Calculated properties

Calculations on monoclinic TaPtS4 [P2/m, No. 10] with PBE+D3(BJ) yield an atomic volume of 19.1 A^3/atom. With DFT-PBEsol, we obtain for orthorhombic iron monoboride [Pnma, No. 62] (ferromagnetic configuration) an atomic volume of 7.7 A^3/atom. Experimentally, FeB (Pnma) has a volume of 8.23 Å³/atom (300 K, diffraction). Calculations on CuPt-ordered GaAlAs2 [R3m] with PET-OMAD-S+D3(BJ) (machine-learned potential) yield an atomic volume of 22.1 A^3/atom. Calculations on CuPt-ordered InAs0.5Sb0.5 with DFT-PBE yield an atomic volume of 33.0 A^3/atom.